Compound  Space group  Theory  Remark  Result  expt.
MnIrTe4  P2/m  r2SCAN+rVV10  -  DOS(EF) (with SOC) 0.34 per eV per atom  -
La4Cu2ZnMoO12  C2/m, monoclinic  r2SCAN+U  -  total magnetic moment per atom 0.00 μB/atom  -
Mn2Co2RhPtAl2  P-4m2  r2SCAN  -  position of the reflectivity dip 430 nm; R at the reflectance dip 45 %  -
CsSrBi  P4/nmm, tetragonal  r2SCAN+rVV10  -  computed minimum vertical gap between the valence and conduction bands 1.30 eV; bandgap calculated with spin–orbit coupling (SOC) 0.90 eV  -
Ba4PI3  Cmmm, orthorhombic  r2SCAN+rVV10  -  plasma energy 2.65 eV; Fermi velocity vF (rms) 5.12 ×10⁵ m/s; product of electrical resistivity ρ and carrier mean free path λ 38.0 ×10⁻¹⁶ Ω m²; smallest intraband plasma frequency 2.60 eV; ωp,max 2.73 eV; resistivity × MFP along the best axis 33.9 ×10⁻¹⁶ Ω m²  -
panichiite ((NH4)2SnCl6)  -  r2SCAN+rVV10  -  ΔEf -0.88 eV per atom  formation enthalpy = -1237 kJ/mol (single crystal, 298 K)
LiMgPdSn-type MnFeCoGa  -  r2SCAN  -  total magnetic moment per atom 0.00 μB/atom  saturation moment per atom = 0.8025 μB (5 K, SQUID magnetometry)
PbNiCo3O8  C2/m, monoclinic  r2SCAN+U  -  ΔEf -1.07 eV per atom  -
NbMnSi  P-62m, hexagonal  r2SCAN  metallic, and in good metals electrons carry most of the heat  Pugh's ratio B/G 1.44; longitudinal sound velocity 6.69 km s⁻¹; transverse sound velocity 4.02 km s⁻¹; average sound speed v_avg 4.44 km s⁻¹; Debye temperature 544 K; minimum lattice thermal conductivity 1.4 W/(m·K)  -
SrCo2O4  P21/m  r2SCAN+U  -  EFG Vzz (Sr) -4.70 ×10²¹ V/m²; EFG asymmetry (Sr) 0.46; magnitude of CQ(Sr) 34.7 MHz; position of the highest-frequency peak in the strontium NQR spectrum 5.67 MHz  -
TlGdCu2F8  I422  r2SCAN  -  shortest Cu–F bond length 1.89 Å; shortest Gd–F bond length 2.32 Å; shortest Tl–F bond length 2.76 Å  -
La3OsO7  Cmcm, orthorhombic  r2SCAN  -  modulus of elasticity in shear 66.1 GPa; Young's modulus of elasticity 169 GPa; Poisson ratio 0.28; mass density 7.43 g/cm^3; bulk modulus (K) 121 GPa; universal anisotropic index 0.45  -
RbAuPaTe3  Cmcm, orthorhombic  r2SCAN+rVV10  -  largest local spin moment inside an integration sphere 1.08 μB; relative energy of the lowest-lying non-altermagnetic spin structure (lowest altermagnet taken as zero) -3.3 meV per magnetic atom  -
Sn6As2Te3S  C2/m  r2SCAN+rVV10  -  magnitude of CQ(S) 3.18 MHz; position of the highest-frequency peak in the sulfur NQR spectrum 1.73 MHz  -
Pd2AgGa8  C2/m, monoclinic  r2SCAN  -  interband imaginary permittivity ε″ at 3 eV 12; interband imaginary permittivity ε″ at 5 eV 5.3  -
TlYSi2O6  C2/c, monoclinic  r2SCAN  -  average electron effective mass 1.30 m_0  -
cotunnite HfO2  -  r2SCAN  -  r²SCAN bandgap excluding SOC 3.97 eV  HfO2 (phase not stated): band gap = 5.8 eV
V3Mo(PO4)6  P1, triclinic  r2SCAN+U  -  total magnetic moment per atom 0.09 μB/atom  -
CsEuCr2O8  P-3m1, trigonal  r2SCAN  -  total magnetic moment per atom 0.50 μB/atom  -
Ba3Ga3TaSi2O14  P321  r2SCAN  -  r²SCAN bandgap excluding SOC 4.51 eV  -
Hf3Pd4Ge2Si2  Immm, orthorhombic  r2SCAN  -  average interband ε₂ between 800 and 2500 nm 32  -
KNaRuO4  P21/m, monoclinic  r2SCAN  -  ΔEf -1.41 eV per atom  -
CsNaSrCl4  P21/m, monoclinic  r2SCAN+rVV10  -  V/N 31.9 Å³/atom  -
Y2PdSn  P21/m, monoclinic  r2SCAN  metallic, and in good metals electrons carry most of the heat  Pugh's ratio B/G 2.13; longitudinal sound velocity 4.34 km s⁻¹; transverse sound velocity 2.33 km s⁻¹; average sound speed v_avg 2.61 km s⁻¹; Debye temperature 264 K; minimum lattice thermal conductivity 0.58 W/(m·K)  -
RbFe2PdCl8  C2/m, monoclinic  HSE06  -  largest sphere-integrated Fe moment magnitude 3.90 μB; largest sphere-integrated Pd moment magnitude 0.58 μB; largest sphere-integrated Cl moment magnitude 0.15 μB  -
Cs4LiNp3O12  Immm, orthorhombic  r2SCAN  -  total magnetic moment per atom 0.00 μB/atom  -
Ho3Cu4Ge4  Immm, orthorhombic  r2SCAN  -  N_5d(EF) of Ho in states/(eV·Ho atom) 0.30; N_3d(EF) of Cu in states/(eV·Cu atom) 0.081; N_4s(EF) of Ge in states/(eV·Ge atom) 0.011; N_4p(EF) of Ge in states/(eV·Ge atom) 0.16  -
HfZr4N  C2/c, monoclinic  r2SCAN  -  electronic DOS at the Fermi energy 0.62 per eV per atom  -
Tl5YBr8  P1, triclinic  r2SCAN+rVV10  -  EFG Vzz (Y) -2.59 ×10²¹ V/m²; EFG asymmetry (Y) 0.79  -
V6PtGa  Pm-3, cubic  r2SCAN  -  optical dielectric constant (real part, 633 nm) -6.8; imaginary part of the dielectric function at 633 nm 36  -
Ba2Ti6O13  C2/m, monoclinic  r2SCAN+U  -  avg. Bader charge (Ba) 1.65 e; avg. Bader charge (Ti) 2.25 e; avg. Bader charge (O) -1.29 e  -
CaScAuSn  F-43m  r2SCAN  -  avg. Bader charge (Ca) 1.34 e; avg. Bader charge (Sc) 1.53 e; avg. Bader charge (Au) -1.46 e; avg. Bader charge (Sn) -1.41 e  -